Calculations on Co1 Ru2 W1 (space group Pmm2) (in the NbRu2Co lattice) with DFT-HSE06 yield a density of electronic states g(E) within roughly 0.2 eV on either side of the Fermi level of 0.471 states/eV per atom. With DFT (LDA), we obtain for Mo1 Se4 Sn1 (space group Cm) (pressure: 8 GPa) a density of electronic states g(E) within roughly 0.2 eV on either side of the Fermi level of 0.332 states/eV per atom. With HSE06+D3(BJ), we obtain for 1T-NbS2 (+2% axial strain in the [11-20] direction) a density of electronic states g(E) within roughly 0.2 eV on either side of the Fermi level of 0.470 states/eV per atom and a mean magnitude of the group velocity on the Fermi surface of 5.858 10⁵ m/s. With DFT-PBEsol, we obtain for Co4 Fe3 Ga2 (space group P-3m1) a density of electronic states g(E) within roughly 0.2 eV on either side of the Fermi level of 0.487 states/eV per atom, a spin polarization around the Fermi energy of -23.62 % and a highest spin moment of any atom of 2.738 Bohr magnetons. With DFT-PBEsol, we obtain for Mo3 Nb3 W1 (space group Fmm2) a density of electronic states g(E) within roughly 0.2 eV on either side of the Fermi level of 0.603 states/eV per atom. With HSE06+D3(BJ), we obtain for 1T-PdSe2 (octahedral 1T input geometry) a density of electronic states g(E) within roughly 0.2 eV on either side of the Fermi level of 0.289 states/eV per atom, a mean magnitude of the group velocity on the Fermi surface of 6.298 10⁵ m/s and a relative total energy (Pnnm phase taken as zero) of -54.43 meV per atom. Calculations on Al4 Pt2 Ru1 (space group C2/m) with DFT-r2SCAN yield a density of electronic states g(E) within roughly 0.2 eV on either side of the Fermi level of 0.340 states/eV per atom, a spin polarization around the Fermi energy of -9.64 % and a highest spin moment of any atom of 0.387 Bohr magnetons. With DFT (LDA), we obtain for Ga2 In1 Pt2 Sc1 (space group P-3m1) a density of electronic states g(E) within roughly 0.2 eV on either side of the Fermi level of 0.459 states/eV per atom. With DFT-r2SCAN, we obtain for Al4 Co1 Cu1 Ru2 (space group Amm2) (in the Ti4Ru2CoCu lattice) a density of electronic states g(E) within roughly 0.2 eV on either side of the Fermi level of 0.260 states/eV per atom, a spin polarization around the Fermi energy of 7.98 % and a highest spin moment of any atom of 0.881 Bohr magnetons. With HSE12s+SOC, we obtain for PtPd2Au (space group P4/mmm) a density of electronic states g(E) within roughly 0.2 eV on either side of the Fermi level of 0.890 states/eV per atom and a mean magnitude of the group velocity on the Fermi surface of 3.723 10⁵ m/s. Calculations on CaAl2 (space group R-3m) with DFT-PBEsol yield a density of electronic states g(E) within roughly 0.2 eV on either side of the Fermi level of 0.493 states/eV per atom and a mean magnitude of the group velocity on the Fermi surface of 6.574 10⁵ m/s. With DFT-PBEsol, we obtain for Ge3 Pb3 Si2 (space group R3m) a density of electronic states g(E) within roughly 0.2 eV on either side of the Fermi level of 0.324 states/eV per atom. With DFT (LDA), we obtain for As3 Hf1 Sc2 (space group I4/mmm) a density of electronic states g(E) within roughly 0.2 eV on either side of the Fermi level of 0.293 states/eV per atom. With SCAN, we obtain for Ga3 Mn1 Y2 Zn4 (space group P-4m2) a density of electronic states g(E) within roughly 0.2 eV on either side of the Fermi level of 0.344 states/eV per atom, a spin polarization around the Fermi energy of -4.47 % and a highest spin moment of any atom of 3.889 Bohr magnetons. Calculations on S2 Ta1 Te2 Ti1 (space group P3m1) with r2SCAN+D3(BJ) yield a density of electronic states g(E) within roughly 0.2 eV on either side of the Fermi level of 0.560 states/eV per atom. Calculations on Au6CdSb (space group Pmm2) with MS-PBEl yield a density of electronic states g(E) within roughly 0.2 eV on either side of the Fermi level of 0.256 states/eV per atom. Calculations on Al6 Cu2 Ni1 Pt1 (space group P3m1) with vdW-DF-cx yield a density of electronic states g(E) within roughly 0.2 eV on either side of the Fermi level of 0.185 states/eV per atom. With vdW-DF-cx, we obtain for Ge2 Ir2 Y1 (space group P4/nmm) a density of electronic states g(E) within roughly 0.2 eV on either side of the Fermi level of 0.447 states/eV per atom. With r2SCAN+SOC, we obtain for Ag1 Ta1 (space group P4/nmm) a density of electronic states g(E) within roughly 0.2 eV on either side of the Fermi level of 0.787 states/eV per atom. With v2-sregTM, we obtain for Au1 Nb1 (space group P4/mmm) a density of electronic states g(E) within roughly 0.2 eV on either side of the Fermi level of 0.852 states/eV per atom and a mean magnitude of the group velocity on the Fermi surface of 5.261 10⁵ m/s. With DFT-r2SCAN, we obtain for Al1 Cu3 Nb1 (space group Cmcm) a density of electronic states g(E) within roughly 0.2 eV on either side of the Fermi level of 0.441 states/eV per atom. Calculations on karelianite (V2O3) (pressure: 9 GPa) with DFT-PBEsol yield a density of electronic states g(E) within roughly 0.2 eV on either side of the Fermi level of 0.332 states/eV per atom, a spin polarization around the Fermi energy of 11.90 % and a highest spin moment of any atom of 0.991 Bohr magnetons. As measured, V2O3 (R-3c) at ambient pressure has an ordered moment of 1.2 μB (for V). With DFT-PBEsol, we obtain for Ga1 Mg4 Zn1 (space group P4/mmm) (-1.5% axial strain in the [100] direction) a density of electronic states g(E) within roughly 0.2 eV on either side of the Fermi level of 0.408 states/eV per atom, an elastic strain energy of -0.010 meV per atom and a uniaxial normal stress (compression negative) of -0.072 GPa. Calculations on Co4 Fe3 Ni1 (space group P-4m2) (pressure: 12 GPa) with DFT-HSE06 yield a density of electronic states g(E) within roughly 0.2 eV on either side of the Fermi level of 0.338 states/eV per atom, a spin polarization around the Fermi energy of -39.75 % and a highest spin moment of any atom of 3.067 Bohr magnetons. Calculations on Hf2 S2 Se4 Ti1 (space group P3m1) with rVV10 yield a density of electronic states g(E) within roughly 0.2 eV on either side of the Fermi level of 0.145 states/eV per atom. With DFT-PBEsol, we obtain for Cu1 Ru4 (space group Immm) (under biaxial strain of -1.2% in the (001) plane) a density of electronic states g(E) within roughly 0.2 eV on either side of the Fermi level of 0.989 states/eV per atom, an elastic strain energy of 7.326 meV per atom and a mean in-plane normal stress in the tension-positive convention of -7.571 GPa. With SCAN, we obtain for C1 Pb1 Si8 (space group R3m) (remark: doubtful) a density of electronic states g(E) within roughly 0.2 eV on either side of the Fermi level of 0.178 states/eV per atom. Calculations on Ag2 Ga1 In6 (space group P-3m1) with AM05 yield a density of electronic states g(E) within roughly 0.2 eV on either side of the Fermi level of 0.381 states/eV per atom. With DFT-PBEsol, we obtain for Mo1 Ta5 (space group P-3m1) a density of electronic states g(E) within roughly 0.2 eV on either side of the Fermi level of 1.115 states/eV per atom. Calculations on Mn4AlC2As (space group P-6m2) (no spin) with DFT-HSE06 yield a density of electronic states g(E) within roughly 0.2 eV on either side of the Fermi level of 0.470 states/eV per atom and an energy difference ΔE with respect to the ferromagnetically initialised state of 1433 meV per Mn atom. With DFT-HSE06, we obtain for FePt3 (space group I4/mmm) a density of electronic states g(E) within roughly 0.2 eV on either side of the Fermi level of 0.574 states/eV per atom, a spin polarization around the Fermi energy of -32.03 % and a highest spin moment of any atom of 3.704 Bohr magnetons. When FePt3 (Pm-3m) is measured, the ordered moment is 3.3 μB (for Fe, in the phase with alternating ferromagnetic (110) sheets, on a bulk sample). With vdW-DF3-opt2, we obtain for Se4 Te3 (space group C2/m) (pressure: 4.5 GPa) (remark: doubtful: it relaxed to a cell whose proportions differ from the given one's by over 8%) a density of electronic states g(E) within roughly 0.2 eV on either side of the Fermi level of 0.439 states/eV per atom.